Q: What does PW91 give for Li2CuAs (Fm-3m) (on the lattice of Li2NaAs)?
A: The D(E) averaged from about 0.2 eV below to about 0.2 eV above EF is 0.354 states/eV per atom and the average band velocity magnitude at EF is 4.946 10⁵ m/s.

Task: estimate the r2SCAN meta-GGA result for Co3Mo3Ta2 (Amm2).
Answer: D(E) averaged from about 0.2 eV below to about 0.2 eV above EF 1.166 states/eV per atom

Q: What does DFT-LDA give for CCrNNb (R3m) (remark: doubtful)?
A: The D(E) averaged from about 0.2 eV below to about 0.2 eV above EF is 0.524 states/eV per atom and the spin polarization around the Fermi energy is 26.89 %.

Q: What does LAK give for O2SnTeTi (Pmm2) (at 5 GPa)?
A: The D(E) averaged from about 0.2 eV below to about 0.2 eV above EF is 0.070 states/eV per atom.

Task: estimate the DFT (PBEsol) result for CoGdNi4 (Cmmm) (+1.5% uniaxial strain along [100], other dimensions held).
Answer: D(E) averaged from about 0.2 eV below to about 0.2 eV above EF 1.211 states/eV per atom, spin polarization around the Fermi energy -55.33 %, largest atomic spin magnetic moment 6.718 μB, strain energy per atom 2.162 meV/atom and stress along the uniaxial loading direction (positive for tension) 3.426 GPa

Q: What does DFT (PBEsol) give for ZnSn (I-4m2)?
A: The D(E) averaged from about 0.2 eV below to about 0.2 eV above EF is 0.517 states/eV per atom and the average band velocity magnitude at EF is 12.29 10⁵ m/s.

Task: estimate the revTPSS result for CdHg5Sb4 (P-42m) (remark: doubtful).
Answer: D(E) averaged from about 0.2 eV below to about 0.2 eV above EF 0.382 states/eV per atom

Q: What does optB86b-vdW give for a sheet of ordered TiS0.5SeTe0.5?
A: The D(E) averaged from about 0.2 eV below to about 0.2 eV above EF is 0.321 states/eV per atom.

Task: estimate the DFT (PBEsol) result for Co2Rh2Ru2TaTi (Pmmm) (+2.4% biaxial strain in the (001) plane).
Answer: D(E) averaged from about 0.2 eV below to about 0.2 eV above EF 1.042 states/eV per atom, strain energy per atom 17.27 meV/atom and mean in-plane stress (negative in compression) 8.925 GPa

Q: What does DFT (PBEsol) give for Mn3Sn (P63/mmc) (spins alternating (0001) planes)?
A: The D(E) averaged from about 0.2 eV below to about 0.2 eV above EF is 0.680 states/eV per atom, the largest atomic spin magnetic moment is 1.866 μB and the E − EFM (FM-initialized reference) is -41.22 meV per Mn atom.
When Mn3Sn (P63/mmc) is measured, the ordered moment is 3 μB (for Mn, by neutron diffraction).

Task: estimate the DFT (PBEsol) result for Ru3Si3VZr2 (Amm2).
Answer: D(E) averaged from about 0.2 eV below to about 0.2 eV above EF 0.663 states/eV per atom, spin polarization around the Fermi energy 14.89 % and largest atomic spin magnetic moment 0.831 μB

Task: estimate the DFT-LDA result for ScFeGe (P-62m).
Answer: D(E) averaged from about 0.2 eV below to about 0.2 eV above EF 1.153 states/eV per atom, spin polarization around the Fermi energy -54.64 % and largest atomic spin magnetic moment 1.573 μB
Experiment gives ScFeGe (P-62m) an ordered moment of 0.53 μB (for Fe, at 4 K, by neutron diffraction, on a single crystal).

Q: What does DFT (PBE) give for AgAuSSe (R3m)?
A: The D(E) averaged from about 0.2 eV below to about 0.2 eV above EF is 0.826 states/eV per atom and the average band velocity magnitude at EF is 4.541 10⁵ m/s.

Q: What does DFT (PBEsol) give for Co3Fe4Pd (P4/mmm)?
A: The D(E) averaged from about 0.2 eV below to about 0.2 eV above EF is 0.835 states/eV per atom, the spin polarization around the Fermi energy is -64.96 % and the largest atomic spin magnetic moment is 2.865 μB.

Q: What does MS2 give for ordered In0.5Ga0.5Bi (P4/mmm) (+1.5% biaxial strain in the (001) plane)?
A: The D(E) averaged from about 0.2 eV below to about 0.2 eV above EF is 0.543 states/eV per atom and the average band velocity magnitude at EF is 9.228 10⁵ m/s.

Task: estimate the WC result for ordered TiW0.5Mo0.5Si2 (Pm) (+2% biaxial strain in the (001) plane).
Answer: D(E) averaged from about 0.2 eV below to about 0.2 eV above EF 0.464 states/eV per atom

Task: estimate the DFT (PBEsol) result for Hf2Fe4SnC (P4/mmm) (remark: doubtful).
Answer: D(E) averaged from about 0.2 eV below to about 0.2 eV above EF 0.235 states/eV per atom

Q: What does r2SCAN meta-GGA give for IrPtSi2 (Pmn21) (+2% biaxial strain in the (001) plane, other dimensions held)?
A: The D(E) averaged from about 0.2 eV below to about 0.2 eV above EF is 0.126 states/eV per atom.

Q: What does DFT (PBEsol) give for ordered Hf0.25Ti0.75Si0.75Ge0.25 (Pm)?
A: The D(E) averaged from about 0.2 eV below to about 0.2 eV above EF is 0.354 states/eV per atom.

Task: estimate the r²SCAN+rVV10 result for ordered W0.5Mo1.5N (Imm2).
Answer: D(E) averaged from about 0.2 eV below to about 0.2 eV above EF 0.531 states/eV per atom

Q: What does DFT (PBEsol) give for Ge4Ni3Pt (Pm) (+1% biaxial strain in the (100) plane, other dimensions held)?
A: The D(E) averaged from about 0.2 eV below to about 0.2 eV above EF is 0.374 states/eV per atom.

Q: What does DFT (PBE) give for Ba2BiNbO6 (P4/mmm) (on the lattice of Sr2BiNbO6)?
A: The D(E) averaged from about 0.2 eV below to about 0.2 eV above EF is 0.130 states/eV per atom.

Task: estimate the DFT (PBE) result for diniobium carbide (P-3m1).
Answer: D(E) averaged from about 0.2 eV below to about 0.2 eV above EF 0.446 states/eV per atom

Q: What does DFT (PBE) give for IrNiCu (P3m1)?
A: The D(E) averaged from about 0.2 eV below to about 0.2 eV above EF is 1.182 states/eV per atom, the average band velocity magnitude at EF is 2.779 10⁵ m/s, the spin polarization around the Fermi energy is -15.91 % and the largest atomic spin magnetic moment is 0.492 μB.